Task: estimate the GGA-PBEsol result for Sc2Pt9Ga (P4/mmm).
Answer: mean atomic volume 15.2 Å^3/atom

Task: estimate the rev-vdW-DF2 result for SrFe2Se6 (P-31m).
Answer: density of states N(E) averaged over approximately E_F ± 0.2 eV 0.789 states/eV per atom, near-E_F spin polarization 7.29 % and largest on-site spin moment 0.759 μB

Task: estimate the GGA-PBEsol result for BaGa2SnO6 (P4/mmm).
Answer: density of states N(E) averaged over approximately E_F ± 0.2 eV 0.393 states/eV per atom

Task: estimate the r²SCAN result for Zr₃TiO₈ (Pmm2).
Answer: orientationally averaged effective hole mass (harmonic average) 1.611 m0

Task: estimate the GGA-PBEsol result for RhNi₂Sn (P4/mmm).
Answer: density of states N(E) averaged over approximately E_F ± 0.2 eV 1.092 states/eV per atom, mean Fermi velocity ⟨v_F⟩ 2.135 10⁵ m/s, near-E_F spin polarization -18.20 % and largest on-site spin moment 0.190 μB

Task: estimate the MACE-MPA-0 (machine-learned potential) result for U₂Co₃Si (P6₃/mmc).
Answer: mean atomic volume 13.9 Å^3/atom

Task: estimate the GGA-PBEsol result for Ti5Ga (Cmmm) (remark: without LO-TO splitting).
Answer: maximum zone-center phonon frequency (no LO-TO splitting) 259 cm-1

Task: estimate the HSE result for Ba₂Pd₂TeSeO₁₂ (C2) (lattice parameters set to Ca₂Pd₂TeSeO₁₂ values).
Answer: average nearest-neighbor distance ⟨d_NN⟩ 1.907 angstrom and mean distance d_avg of the 6 nearest atoms from the Ba site 2.453 angstrom

Task: estimate the MACE-MPA-0 (machine-learned potential) result for Nb₂Fe₃Co (P6₃/mmc) (pressurized to 12 GPa).
Answer: mean atomic volume 12.4 Å^3/atom

Q: What does GFN1-xTB (tight binding) give for InGa₄N₅ (Cm) (pressurized to 1.5 GPa)?
A: The mean atomic volume is 13.4 Å^3/atom.

Q: What does HSE give for Y₄AlSiNO₈ (P2₁/c)?
A: The E_form is -3.32 eV atom⁻¹.

Q: What does DFT-LDA give for KCdCrBr₆ (P312) (ε_biax = +1% in the (0001) plane)?
A: The largest on-site spin moment is 2.743 μB.

Task: estimate the HSE result for Sn₃SiO₈ (I4̄2m) (lattice parameters set to Zr₃SiO₈ values).
Answer: calculated energy band gap 2.84 eV

Q: What does HSE give for Mn₂Fe₃Ni₂ (I4mm) (-3% biaxial strain parallel to (110), zero out-of-plane strain) (remark: doubtful: the average over energy may be far from the value at the Fermi level itself, and can even change the other way)?
A: The density of states N(E) averaged over approximately E_F ± 0.2 eV is 0.403 states/eV per atom.

Task: estimate the SOGGA11 result for Sr₂PdH₄ (I4/mmm) (lattice parameters set to Ca₂PdH₄ values).
Answer: K_0 65 GPa

Task: estimate the r²SCAN result for Pd₃Ni₃GeSi₅ (P4mm) (under uniaxial strain of -3.6% in the [110] direction, other dimensions fixed).
Answer: average nearest-neighbor distance ⟨d_NN⟩ 2.341 angstrom, d_min(Ni–first shell) 2.263 angstrom and longest Ni bond length in the first coordination shell 2.832 angstrom

Q: What does Hartree-Fock give for SiGe (P6̄m2)?
A: The calculated energy band gap is 6.32 eV.
Measurements on Si0.5Ge0.5 (alloy, amorphous) find an optical gap of 1.43 eV (film, hydrogenated a-Si,Ge:H, about 50 at.% Ge, magnetron sputtered, Tauc plot).

Task: estimate the evGW0@r2SCAN result for GaBPAs (R3m).
Answer: calculated min. direct gap 2.162 eV

Task: estimate the HSE result for Ag₂AsOF₅ (Imm2) (ε_biax = -1% in the (001) plane).
Answer: absorption edge at α = 10 μm⁻¹ 7.330 eV, reflectance at 589 nm 3.375 %, n(589 nm) 1.450, extinction coefficient at 589 nm 0.000, n(193 nm) 1.557 and extinction coefficient at 193 nm 0.074

Q: What does PET-OMat-S (machine-learned potential) give for MoCo₃Si₅ (I4̄m2)?
A: The elastic tensor component C44 is 71.09 GPa, the VRH Poisson's ratio is 0.309, the aggregate compressional wave velocity V_P is 6.790 km s⁻¹, the transverse elastic wave velocity in the polycrystal is 3.568 km s⁻¹ and the Debye temperature derived from elastic moduli is 500.1 K.

Q: What does GGA-PBEsol give for LaTlS2 (R-3m)?
A: The elastic tensor component C13 is 32.58 GPa, the elastic tensor component C33 is 63.84 GPa, the elastic tensor component C44 is 25.80 GPa, the VRH Poisson's ratio is 0.285, the aggregate compressional wave velocity V_P is 3.562 km s⁻¹ and the transverse elastic wave velocity in the polycrystal is 1.952 km s⁻¹.

Task: estimate the HSE result for ZnInAsS (R3m).
Answer: calculated energy band gap 0.94 eV

Task: estimate the r2SCAN+rVV10 result for HfVS₂Se₂ (P3̄m1).
Answer: elastic tensor component C13 9.11 GPa, elastic tensor component C33 38.85 GPa, elastic tensor component C44 13.54 GPa, largest on-site spin moment 1.361 μB and VRH Poisson's ratio 0.301

Task: estimate the HSE06+BSE result for Ca₃Al₃Sn₂SbO₁₄ (P321).
Answer: index of refraction at 589 nm (excitons included) 1.884

Q: What does HSE give for Rb2CoF4 (I4/mmm)?
A: The magnetic moment per atom is 0.43 μB per atom.

Task: estimate the rVV10 result for C₁₄H₁₂N₂S₄ (P1̄) (pressurized to 2 GPa).
Answer: calculated energy band gap 0.71 eV

Task: estimate the GGA-PBEsol result for MoZrTi₂O₈ (P422) (pressurized to 4.5 GPa).
Answer: mean atomic volume 9.8 Å^3/atom

Task: estimate the MACE-MPA-0 (machine-learned potential) result for Li₂CaZrAs₄ (P4mm) (ε_biax = +0.75% in the (110) plane).
Answer: E(ε) − E(0) 0.812 meV per atom and mean in-plane normal stress in the tension-positive convention 0.888 GPa

Task: estimate the r²SCAN result for CoPd3Ni4 (I4/mmm).
Answer: lowest q = 0 optical phonon frequency ν_opt (minus sign if imaginary) 109.5 cm-1

Task: estimate the GGA-PBEsol result for rutile-type ruthenium dioxide (shear strain of +6.75% between the [100] and [001] directions) (remark: doubtful: two programs disagree under PBEsol).
Answer: reflectance at 589 nm 34.04 %, extinction coefficient at 589 nm 1.272 and extinction coefficient at 193 nm 1.273

Task: estimate the GGA-PBEsol result for CeRhIn (P6̄2m) (ε_biax = +0.75% in the (0001) plane).
Answer: calculated energy band gap 0.00 eV

Q: What does GGA-PBEsol give for Ta2Co (I4/mcm) (+1.6% uniaxial strain along [001])?
A: The mean atomic volume is 15.2 Å^3/atom.
As measured, unstrained Ta2Co (I4/mcm) has a volume of 15.49 Å³/atom (diffraction).